Computed values

rhombohedral Li2 O6 Os1 Ta1 (space group R3), -2.4% equibiaxial strain in (0001) by GGA-PBE -> near-Fermi-level density of states (DOS, window half-width ≈ 0.2 eV) 0.250 states/eV per atom, electron spin polarization in an energy window around EF 30.71 %, largest single-site spin moment (m_max) 1.842 μB, strain energy 9.281 meV per atom, mean in-plane stress σ∥ (positive = tensile) -5.652 GPa
rhombohedral As1 Bi1 Ga1 Sb1 (space group R3m) by r2SCAN+SOC -> near-Fermi-level density of states (DOS, window half-width ≈ 0.2 eV) 0.494 states/eV per atom
orthorhombic Ge1 Pd2 Si1 (space group Pmn2_1), -3% equibiaxial strain in (010) by r²SCAN -> near-Fermi-level density of states (DOS, window half-width ≈ 0.2 eV) 0.216 states/eV per atom
Heusler TiCo2Mn (space group Fm-3m) by GGA-PBEsol -> near-Fermi-level density of states (DOS, window half-width ≈ 0.2 eV) 0.495 states/eV per atom, average electron speed at the Fermi level 2.777 10⁵ m/s, electron spin polarization in an energy window around EF 53.69 %, largest single-site spin moment (m_max) 2.892 μB
rhombohedral Bi1 Cu1 S3 (space group R-3c), under an applied pressure of 6 GPa by PBE+D3 (remark: doubtful) -> near-Fermi-level density of states (DOS, window half-width ≈ 0.2 eV) 0.441 states/eV per atom
cubic tungsten (space group Im-3m), -1.5% equibiaxial strain in (001) by r²SCAN -> near-Fermi-level density of states (DOS, window half-width ≈ 0.2 eV) 0.400 states/eV per atom, average electron speed at the Fermi level 8.910 10⁵ m/s, strain energy 13.39 meV per atom, mean in-plane stress σ∥ (positive = tensile) -9.660 GPa
rhombohedral Al4 Hg1 Ni1 (space group R-3m), -3% equibiaxial strain in (0001) by LDA -> near-Fermi-level density of states (DOS, window half-width ≈ 0.2 eV) 0.293 states/eV per atom
trigonal B1 C2 Ta1 (space group P3m1) by PW91 -> near-Fermi-level density of states (DOS, window half-width ≈ 0.2 eV) 0.441 states/eV per atom
trigonal S6 Sn2 V1 (space group P-3m1) by rev-vdW-DF2 -> near-Fermi-level density of states (DOS, window half-width ≈ 0.2 eV) 0.329 states/eV per atom, electron spin polarization in an energy window around EF 84.34 %, largest single-site spin moment (m_max) 1.148 μB
hexagonal S1 Se1 V1 (space group P6_3mc) by GGA-PBE -> near-Fermi-level density of states (DOS, window half-width ≈ 0.2 eV) 0.773 states/eV per atom
orthorhombic Ag2 Ni1 (space group Immm), lattice parameters set to NiCu2 values by r²SCAN -> near-Fermi-level density of states (DOS, window half-width ≈ 0.2 eV) 0.351 states/eV per atom, average electron speed at the Fermi level 7.554 10⁵ m/s
hexagonal Se2 Sn1 Zn1 (space group P-6m2), lattice parameters set to SnZnS2 values by rev-vdW-DF2 -> near-Fermi-level density of states (DOS, window half-width ≈ 0.2 eV) 0.257 states/eV per atom
trigonal C1 Ge1 Si1 Sn1 (space group P3m1) by AM05 -> near-Fermi-level density of states (DOS, window half-width ≈ 0.2 eV) 0.067 states/eV per atom
hexagonal Mo1 Re1 Te4 (space group P-6m2) by r²SCAN -> near-Fermi-level density of states (DOS, window half-width ≈ 0.2 eV) 0.314 states/eV per atom, electron spin polarization in an energy window around EF 79.04 %, largest single-site spin moment (m_max) 0.902 μB
monoclinic Co3 Ge2 Ni1 Si2 (space group Pm), lattice parameters set to Pt3NiGe2Si2 values by GGA-PBE -> near-Fermi-level density of states (DOS, window half-width ≈ 0.2 eV) 0.604 states/eV per atom
AgIn (space group P-6m2) by GGA-PBEsol -> near-Fermi-level density of states (DOS, window half-width ≈ 0.2 eV) 0.281 states/eV per atom, average electron speed at the Fermi level 11.46 10⁵ m/s
PtNi (space group R-3m) by GGA-PBEsol -> near-Fermi-level density of states (DOS, window half-width ≈ 0.2 eV) 1.470 states/eV per atom, average electron speed at the Fermi level 3.346 10⁵ m/s, electron spin polarization in an energy window around EF -64.15 %, largest single-site spin moment (m_max) 0.775 μB [experiment: Ni0.5Pt0.5 (alloy, Fm-3m): ordered moment = 0.28 μB (for Ni, magnetic diffuse neutron scattering)]
Zn3Ge2 (space group P4/mbm), at 8 GPa by rSCAN -> near-Fermi-level density of states (DOS, window half-width ≈ 0.2 eV) 0.332 states/eV per atom
Pt2Ir2SiGe3 (space group Pm), on the lattice of Pt2Ni2SiGe3 by GGA-PBE -> near-Fermi-level density of states (DOS, window half-width ≈ 0.2 eV) 0.152 states/eV per atom
S1 Se1 Sn1, isolated sheet, lattice parameters set to WSSe values by WC -> near-Fermi-level density of states (DOS, window half-width ≈ 0.2 eV) 0.599 states/eV per atom
Heusler LiAg2In by rSCAN -> near-Fermi-level density of states (DOS, window half-width ≈ 0.2 eV) 0.265 states/eV per atom, average electron speed at the Fermi level 13.03 10⁵ m/s
orthorhombic Al6 Ir2 Pt1 (space group Pmmm) by GGA-PBEsol -> near-Fermi-level density of states (DOS, window half-width ≈ 0.2 eV) 0.396 states/eV per atom
rhombohedral C5 Ge1 Pb4 (space group R3m) by LDA -> near-Fermi-level density of states (DOS, window half-width ≈ 0.2 eV) 0.387 states/eV per atom
trigonal As1 In3 N1 P1 (space group P3m1), [0001] axis strained by +1.5%, remaining dimensions unchanged by GGA-PBE -> near-Fermi-level density of states (DOS, window half-width ≈ 0.2 eV) 0.133 states/eV per atom, strain energy 1.819 meV per atom, uniaxial stress (+ tensile, − compressive) 1.855 GPa